Calculated properties

Crystal  Space group  Case  Method  Remark  Result  experiment
ScTiC2  R-3m  -  DFT (PBEsol)  -  cell volume per atom 11.1 Å³/atom  -
Cd3S2Te  P3m1  ε_biax = -3% in the (0001) plane  DFT-LDA  without LO-TO splitting  highest optical phonon frequency at Γ 309 cm^-1  -
alpha-germanium nitride  -  -  MS2  -  computed min. direct gap 2.591 eV  -
MgGa2GeN4  I-4  -  PBE+D3(BJ)  -  harmonic average of the effective mass of holes over crystal directions 0.481 m_0  -
PtTe2  -  sheet, +1.5% uniaxial strain along a shortest lattice vector  PBE0@PBE  -  computed min. direct gap 1.844 eV  -
TiSi2O6  C2  ε_biax = -1.6% in the (001) plane  PBE0  -  computed energy gap 6.88 eV  -
AlB3As4  Imm2  at 3 gigapascals  GFN1-xTB (tight binding)  doubtful: the average over energy may be far from the value at the Fermi level itself, and can even change the other way  density of states N(E) averaged over approximately EF ± 0.4 eV 0.148 states/eV per atom  -
Fe3Co2Ni  P4/mmm  ε_biax = -3.6% in the (001) plane  DFT (PBEsol)  -  total magnetic moment per atom 2.04 Bohr magnetons per atom  -
lead hafnate  I4/m  -  DFT (r2SCAN)  -  harmonic average of the effective mass of holes over crystal directions 1.174 m_0  -
W2MoReS8  Pm  -  PBE+D3(BJ)  -  cell volume per atom 17.7 Å³/atom  -
brookite titanium dioxide  Pbca  -  hybrid DFT (HSE06)  -  computed min. direct gap 3.764 eV  band gap = 3.2 eV (brookite)
NbTi2Mo3N6  P3m1  at 2.5 gigapascals  DFT (PBEsol)  -  density of states N(E) averaged over approximately EF ± 0.4 eV 0.515 states/eV per atom  -
TaInS2  P6_3/mmc  -  DFT (r2SCAN)  without LO-TO splitting  highest optical phonon frequency at Γ 395 cm^-1  -
yttrium tantalate  P4/nbm  -  DFT (PBEsol)  -  cell volume per atom 11.9 Å³/atom  YTaO4 (P2/c): volume = 12.25 Å³/atom (diffraction)
Co3Cu3Sn2  R-3m  -  DFT (PBE)  -  density of states N(E) averaged over approximately EF ± 0.2 eV 1.008 states/eV per atom; DOS spin polarization near EF -60.64 %; highest spin moment of any atom 1.627 μB  -
Sr2RuSnO6  P4/mmm  -  MACE-MPA-0 (machine-learned potential)  -  cell volume per atom 13.3 Å³/atom  -
SnGeSeTe  R3m  +2.25% shear strain between [0001] and [1-100]  DFT (PBEsol)  doubtful: the gap is so narrow that the bands may be inverted  average electron effective mass 0.21 m_0  -
Mg2SnGeO6  R3  +1% uniaxial strain along [11-20]  revPBE+D3  -  average electron effective mass 0.30 m_0  -
cubic strontium disilicide  -  -  PET-OMat-S (machine-learned potential)  -  ΘD (elastic) 344.4 K  Debye temperature = 380 K (polycrystal, from elastic constants, quoted from Hashimoto et al.)
CoNiSi  F-43m  on the lattice of PtNiSi  WC  -  total magnetic moment per atom 0.63 Bohr magnetons per atom  -
Pt4Pd2Ge3  Amm2  -  DFT (PBE)  -  ρ_calc 14.31 g cm⁻³; mean nearest-neighbour distance 2.537 Å; lattice parameter along the a axis 3.485 Å; b lattice parameter 11.75 Å; lattice parameter c 6.865 Å; mean Pd-site bond distance (CN = 4) 2.529 Å  -
InGa4Bi5  R3m  -  PET-OMat-S (machine-learned potential)  -  lowest zone-center optical phonon frequency (negative if imaginary) 17.69 cm^-1  -
Si3C5  P-43m  -  DFT-LDA  -  cell volume per atom 8.9 Å³/atom  -
CaZn2Si2  P4/nmm  -  AM05  -  density of states N(E) averaged over approximately EF ± 0.2 eV 0.206 states/eV per atom  -
SrZrN2  R-3m  ε_biax = -1.6% in the (0001) plane  DFT-LDA  -  lattice parameter along the a axis 3.263 Å; lattice parameter c 17.62 Å; ρ_calc 6.342 g cm⁻³; mean nearest-neighbour distance 2.311 Å; shortest center-to-vertex distance in the N coordination polyhedron 2.223 Å; longest N–neighbour distance in the first coordination sphere 2.223 Å  unstrained SrZrN2 (R-3m): a = 3.373, c = 17.676 Å (powder X-ray diffraction)
GeSi2  C2/m  -3% biaxial strain in the (001) plane  DFT (PBEsol)  -  longest Ge–neighbour distance in the first coordination sphere 2.389 Å; out-of-plane strain ε⊥ for the (001) orientation 1.450 %  -
Ga2BSb3  P3m1  at 1.5 GPa  DFT (r2SCAN)  -  lattice parameter along the a axis 4.102 Å; lattice parameter c 10.16 Å; mean nearest-neighbour distance 2.453 Å; avg. 1NN shell distance (Sb site) 2.511 Å  -
TaNbP2  Imm2  (010)-plane biaxial strain: -3%, cell clamped out of plane  PET-MAD-S 1.6 (machine-learned potential)  -  strain energy 37.25 meV per atom; half-trace of the in-plane stress tensor (compression negative) -13.34 GPa  -
PtCo3Ge2Si2  Amm2  -  DFT (PBEsol)  -  density of states N(E) averaged over approximately EF ± 0.2 eV 0.651 states/eV per atom; DOS spin polarization near EF -44.16 %; highest spin moment of any atom 0.492 μB  -
Ni3AgInBi  P3m1  -  PET-OMat-S (machine-learned potential)  without LO-TO splitting  highest optical phonon frequency at Γ 187 cm^-1  -
BaSnZr2O6  Pmm2  -  MACE-MPA-0 (machine-learned potential)  -  enthalpy of formation -2.97 eV atom⁻¹  -
Ba4Bi3  I-43d  -0.75% biaxial strain in the (111) plane  DFT (r2SCAN)  -  strain energy 0.806 meV per atom; half-trace of the in-plane stress tensor (compression negative) -0.321 GPa  -